{"compound": "LaYO₃", "space_group": "P3m1, trigonal", "system": "under an applied pressure of 10 GPa", "method": "PW91", "remark": "without LO-TO splitting", "highest-frequency Γ mode without LO–TO splitting [cm-1]": 520}
{"compound": "YSc₂InN₄", "space_group": "I4/mmm, tetragonal", "method": "DFT (PBEsol)", "remark": "without LO-TO splitting", "highest-frequency Γ mode without LO–TO splitting [cm-1]": 540}
{"compound": "TaSbSe₅", "space_group": "I4mm, tetragonal", "method": "MACE-MPA-0 (machine-learned potential)", "remark": "without LO-TO splitting", "highest-frequency Γ mode without LO–TO splitting [cm-1]": 253}
{"compound": "Ba₂HfZrAs₄", "space_group": "P4mm, tetragonal", "method": "MACE-MPA-0 (machine-learned potential)", "remark": "without LO-TO splitting", "highest-frequency Γ mode without LO–TO splitting [cm-1]": 262}
{"compound": "PtOTe", "space_group": "P3m1, trigonal", "method": "rVV10", "remark": "without LO-TO splitting", "highest-frequency Γ mode without LO–TO splitting [cm-1]": 285}
{"compound": "LaAlP2", "space_group": "P3m1", "method": "DFT (PBEsol)", "remark": "without LO-TO splitting", "highest-frequency Γ mode without LO–TO splitting [cm-1]": 407}
{"compound": "Zn3Ge3P4F4", "space_group": "Imm2", "method": "SevenNet-0 (machine-learned potential)", "remark": "doubtful: it relaxed to a cell whose proportions differ from the given one's by over 8%; without LO-TO splitting", "highest-frequency Γ mode without LO–TO splitting [cm-1]": 348}
{"compound": "ordered Zr₀.₅Hf₀.₅N", "space_group": "Pmmn, orthorhombic", "method": "PET-OMat-S (machine-learned potential)", "remark": "without LO-TO splitting", "highest-frequency Γ mode without LO–TO splitting [cm-1]": 627}
{"compound": "HgIn", "space_group": "P-6m2, hexagonal", "method": "r2SCAN meta-GGA", "remark": "without LO-TO splitting", "highest-frequency Γ mode without LO–TO splitting [cm-1]": 105}
{"compound": "YScN₂", "space_group": "P-3m1, trigonal", "method": "r2SCAN meta-GGA", "remark": "without LO-TO splitting", "highest-frequency Γ mode without LO–TO splitting [cm-1]": 617}
{"compound": "rutile GeO2", "space_group": "P42/mnm", "system": "at 9 GPa", "method": "PBEsol+D3(BJ)", "remark": "without LO-TO splitting", "highest-frequency Γ mode without LO–TO splitting [cm-1]": 898, "experiment": "GeO2 (rutile, P42/mnm) at ambient pressure: highest zone-centre phonon 870 cm⁻¹ (single crystal, B2g, Raman)"}
{"compound": "B20 CoSi", "space_group": "P213", "method": "GFN1-xTB (tight binding)", "remark": "without LO-TO splitting", "highest-frequency Γ mode without LO–TO splitting [cm-1]": 412, "experiment": "highest zone-centre phonon 420 cm⁻¹ (single crystal, infrared reflectivity)"}
{"compound": "SrAl2SnO6", "space_group": "R3", "method": "MACE-MPA-0 (machine-learned potential)", "remark": "without LO-TO splitting", "highest-frequency Γ mode without LO–TO splitting [cm-1]": 703}
{"compound": "β-Si₃N₄", "space_group": "P6₃/m, hexagonal", "system": "input structure in space group P63/m", "method": "DFT (PBEsol)", "remark": "without LO-TO splitting", "highest-frequency Γ mode without LO–TO splitting [cm-1]": 1043, "experiment": "highest zone-centre phonon 1047 cm⁻¹ (Raman)"}
{"compound": "MgZn3O4", "space_group": "Pmm2", "system": "-2% biaxial strain in the (001) plane", "method": "rigid-ion Morse (force field)", "remark": "without LO-TO splitting", "highest-frequency Γ mode without LO–TO splitting [cm-1]": 648}
{"compound": "ordered Cd₀.₅Zn₀.₅Te", "space_group": "R3m, rhombohedral", "method": "DFT (PBEsol)", "remark": "without LO-TO splitting", "highest-frequency Γ mode without LO–TO splitting [cm-1]": 175}
{"compound": "YAlO₃", "space_group": "Imma, orthorhombic", "system": "[001] axis strained uniaxially by +1.5%", "method": "DFT (PBEsol)", "remark": "without LO-TO splitting", "highest-frequency Γ mode without LO–TO splitting [cm-1]": 750}
{"compound": "rutile SnO₂", "space_group": "P4₂/mnm, tetragonal", "system": "[001] axis strained uniaxially by +1%", "method": "DFT (PBEsol)", "remark": "without LO-TO splitting", "highest-frequency Γ mode without LO–TO splitting [cm-1]": 731, "experiment": "unstrained SnO2 (P42/mnm): highest zone-centre phonon 781 cm⁻¹ (Raman)"}
{"compound": "α-Li₃N", "method": "DFT-LDA", "remark": "without LO-TO splitting", "highest-frequency Γ mode without LO–TO splitting [cm-1]": 726}
{"compound": "ScYAl₂O₆", "space_group": "P-3m1, trigonal", "method": "MACE-MPA-0 (machine-learned potential)", "remark": "without LO-TO splitting", "highest-frequency Γ mode without LO–TO splitting [cm-1]": 790}
{"compound": "Pb₂ZrSnO₆", "space_group": "P4/mmm, tetragonal", "method": "DFT (PBE)", "remark": "without LO-TO splitting", "highest-frequency Γ mode without LO–TO splitting [cm-1]": 716}
{"compound": "Al₃AsSb₂", "space_group": "Imm2, orthorhombic", "system": "(001)-plane biaxial strain: +2.4%", "method": "PET-OMat-S (machine-learned potential)", "remark": "without LO-TO splitting", "highest-frequency Γ mode without LO–TO splitting [cm-1]": 322}
{"compound": "chalcopyrite CdSiAs₂", "system": "(001)-plane biaxial strain: +4.5%", "method": "DFT (PBE)", "remark": "without LO-TO splitting", "highest-frequency Γ mode without LO–TO splitting [cm-1]": 357}
{"compound": "Tl₃AsSe₃", "space_group": "R3m, rhombohedral", "system": "(10-10)-plane biaxial strain: +2%", "method": "DFT (PBE)", "remark": "without LO-TO splitting", "highest-frequency Γ mode without LO–TO splitting [cm-1]": 231}
{"compound": "MoAg", "space_group": "Cmmm, orthorhombic", "system": "[100] axis strained uniaxially by +1.2%", "method": "MACE-MPA-0 (machine-learned potential)", "remark": "without LO-TO splitting", "highest-frequency Γ mode without LO–TO splitting [cm-1]": 174}
{"compound": "HfNbCN", "space_group": "P4/mmm", "method": "PET-MAD-S 1.6 (machine-learned potential)", "remark": "without LO-TO splitting", "highest-frequency Γ mode without LO–TO splitting [cm-1]": 596}
{"compound": "W₂TiGeSi₅", "space_group": "I4mm, tetragonal", "method": "PET-MAD-S 1.6 (machine-learned potential)", "remark": "without LO-TO splitting", "highest-frequency Γ mode without LO–TO splitting [cm-1]": 423}
{"compound": "ordered Cs₀.₅Rb₀.₅Cl", "space_group": "P-3m1, trigonal", "method": "MACE-MPA-0 (machine-learned potential)", "remark": "without LO-TO splitting", "highest-frequency Γ mode without LO–TO splitting [cm-1]": 142}
{"compound": "Hg2SeTe", "space_group": "R3m", "method": "Stillinger-Weber (force field)", "remark": "without LO-TO splitting", "highest-frequency Γ mode without LO–TO splitting [cm-1]": 206}
{"compound": "MgAlCH", "space_group": "P4/mmm, tetragonal", "system": "[110] axis strained uniaxially by -1.5%", "method": "RPBE", "remark": "without LO-TO splitting", "highest-frequency Γ mode without LO–TO splitting [cm-1]": 943}
{"compound": "NbMo2", "space_group": "I4/mmm", "method": "PET-OMAD-S (machine-learned potential)", "remark": "without LO-TO splitting", "highest-frequency Γ mode without LO–TO splitting [cm-1]": 255}
{"compound": "ZrTe₂", "system": "isolated sheet, biaxial in-plane strain ε = +0.75%", "method": "DFT (PBEsol)", "remark": "without LO-TO splitting", "highest-frequency Γ mode without LO–TO splitting [cm-1]": 215}